1. Cd2AsCl in R3m: DFT-PBEsol (remark: doubtful) C44 5.69 GPa, ν (Hill average) 0.364, v_L (polycrystal) 3.093 km/s, aggregate shear-wave velocity V_S 1.431 km/s, Debye temperature from elastic constants 156.9 K
2. NiO in Fm-3m, no. 225: DFT (LDA) (remark: doubtful) C44 38.77 GPa, ν (Hill average) 0.404, v_L (polycrystal) 6.724 km/s, aggregate shear-wave velocity V_S 2.705 km/s, Debye temperature from elastic constants 450.6 K [measured: C44 105 GPa (NaCl-type, 296 K), Poisson's ratio 0.28 (single crystal, 298 K), longitudinal speed of sound 6.58 km/s (298 K), transverse speed of sound 3.68 km/s (293 K), Debye temperature 578 K (NaCl type, from elastic constants)]
3. NbTiO4 in P4/mmm, no. 123: MACE-MPA-0 (machine-learned potential) C44 14.34 GPa
4. Sn2PbSeTe2 in P3m1, no. 156: PET-OMat-S (machine-learned potential) C44 17.30 GPa, ν (Hill average) 0.297, v_L (polycrystal) 2.654 km/s, aggregate shear-wave velocity V_S 1.426 km/s, Debye temperature from elastic constants 149.0 K
5. half-Heusler HfPtGe in F-43m: DFT-PBE C44 77.53 GPa, ν (Hill average) 0.322, v_L (polycrystal) 4.291 km/s, aggregate shear-wave velocity V_S 2.199 km/s, Debye temperature from elastic constants 272.1 K
6. AgIn3As2Se2 in P-4m2, no. 115: DFT-PBEsol (remark: doubtful) C44 24.36 GPa, ν (Hill average) 0.354, v_L (polycrystal) 3.721 km/s, aggregate shear-wave velocity V_S 1.771 km/s, Debye temperature from elastic constants 195.8 K
7. Ta3Ge2Si in P-3m1, no. 164: PET-OMAD-S (machine-learned potential) C44 86.92 GPa
8. InGa5As6 in P3m1, no. 156: PET-OMAD-S (machine-learned potential) C44 28.39 GPa
9. SnSi5Ge6 in P3m1, no. 156: PET-OMat-S (machine-learned potential) C44 34.53 GPa, ν (Hill average) 0.231, estimated Vickers hardness (empirical correlation) 6.462 GPa, v_L (polycrystal) 5.427 km/s, aggregate shear-wave velocity V_S 3.208 km/s, Debye temperature from elastic constants 371.4 K
10. CoHfO3 in R-3, no. 148: DFT-PBE C44 37.30 GPa, largest single-site spin moment (m_max) 2.494 Bohr magnetons, ν (Hill average) 0.366, v_L (polycrystal) 5.210 km/s, aggregate shear-wave velocity V_S 2.397 km/s, Debye temperature from elastic constants 354.0 K
11. rock-salt LaS in Fm-3m: PW91 C44 22.62 GPa, ν (Hill average) 0.288, v_L (polycrystal) 4.913 km/s, aggregate shear-wave velocity V_S 2.680 km/s, Debye temperature from elastic constants 301.4 K [measured: Debye temperature 276 K (NaCl type, calorimetric, from specific heat at helium temperatures)]
12. MoCu2Al in P4/mmm, no. 123: MACE-MPA-0 (machine-learned potential) C44 112.8 GPa, ν (Hill average) 0.357, v_L (polycrystal) 5.697 km/s, aggregate shear-wave velocity V_S 2.690 km/s, Debye temperature from elastic constants 380.7 K